DFT results

| compound | space group | method | magnetic moment per atom [Bohr magnetons per atom] | experiment |
|---|---|---|---|---|
| Ag3NpCl7 | Cm | r2SCAN+rVV10 | 0.27 | - |
| sodium silver iridium chloride NaAg2IrCl8 | P2/m | r2SCAN+rVV10 | 0.16 | - |
| MoCoNi14 | Amm2 | r²SCAN | 0.60 | - |
| CoAlCr4S8 | F-43m | r²SCAN | 0.00 | - |
| potassium sodium protactinium chloride KNaPaCl6 | P-31c | r2SCAN+rVV10 | 0.11 | - |
| Li2FePd3O8 | R-3m | r²SCAN | 0.29 | - |
| FeNi2 | C2/m | r²SCAN | 1.45 | FeNi2 (alloy, Fm-3m): saturation moment per atom 1.444 μB (2 K, SQUID) |
| Ce-Th-Sn compound CeThSn6 | P4/mmm | r²SCAN | 0.00 | - |
| Ba-Pt compound Ba4Pt | P2/m | r2SCAN+rVV10 | 0.08 | - |
| molybdenum iron boride (Mo2FeB2) | P4/mbm | r²SCAN | 0.00 | - |
| strontium silver plutonium oxide Sr2AgPuO6 | C2/m | r2SCAN+U | 0.00 | - |
| La-Cu-Au compound La6CuAu | I4/mmm | r²SCAN | 0.00 | - |
| rubidium lithium copper fluoride RbLiCuF6 | Imma | r²SCAN | 0.00 | - |
| LiTlPaSe3 | P21/m | r2SCAN+rVV10 | 0.00 | - |
| calcium cobalt fluoride CaCoF4 | Cmmm | r2SCAN+U | 0.00 | - |
| Ba-Sr-Ca compound Ba3SrCa4 | I4/mmm | r²SCAN | 0.00 | - |